r²SCAN predicts that Ga_Si (site 3 of 4) in SnSi7 [P-4m2, no. 115] (1/28 substitution) has a calculated maximum bandgap in the neighbourhood of the Fermi energy of 0.476 eV and a calculated energy separation between the highest filled and lowest empty states of 0.000 eV. GGA-PBEsol predicts that zirconium germanate [Cmmm, no. 65] has a calculated maximum bandgap in the neighbourhood of the Fermi energy of 1.345 eV and a calculated energy separation between the highest filled and lowest empty states of 1.345 eV. rVV10 predicts that V_Te (q = 0) (site 5 of 7) in GeBiSb3Te7 [P3m1, no. 156] (simulation box of 36 atoms) has a calculated maximum bandgap in the neighbourhood of the Fermi energy of 0.301 eV and a calculated energy separation between the highest filled and lowest empty states of 0.301 eV. HSE06@PBE predicts that a neutral S vacancy (site 1 of 3) in Cd2Zn2S3Se [Pm] (32-atom cell) has a calculated maximum bandgap in the neighbourhood of the Fermi energy of 2.567 eV and a calculated energy separation between the highest filled and lowest empty states of 2.567 eV. r2SCAN+D4 predicts that lanthanum oxyiodide [P4/nmm, no. 129] has a calculated maximum bandgap in the neighbourhood of the Fermi energy of 3.716 eV and a calculated energy separation between the highest filled and lowest empty states of 3.716 eV. Measurements on it find a band gap of 4.82 eV (powder, diffuse reflectance). vdW-DF-C09 predicts that Sb substituting for Se in Cd3ZnSe4 [P-43m] (1 in 16) has a calculated maximum bandgap in the neighbourhood of the Fermi energy of 0.428 eV and a calculated energy separation between the highest filled and lowest empty states of 0.000 eV. HSE06@PBE predicts that Bi_i (q = 0) in Li2NbBiO6 [R3, no. 146] (simulation box of 40 atoms) has a calculated maximum bandgap in the neighbourhood of the Fermi energy of 2.152 eV, a calculated energy separation between the highest filled and lowest empty states of 0.656 eV, a total magnetization of the cell of 0.999 Bohr magnetons and a maximum local spin moment of 0.120 Bohr magnetons. rSCAN predicts that SiGe [C2/m, no. 12] has a calculated maximum bandgap in the neighbourhood of the Fermi energy of 0.665 eV and a calculated energy separation between the highest filled and lowest empty states of 0.665 eV. When Si0.5Ge0.5 (alloy, amorphous) is measured, the optical gap is 1.45 eV (film, hydrogenated a-Si,Ge:H, about 50 at.% Ge, glow discharge, Tauc plot).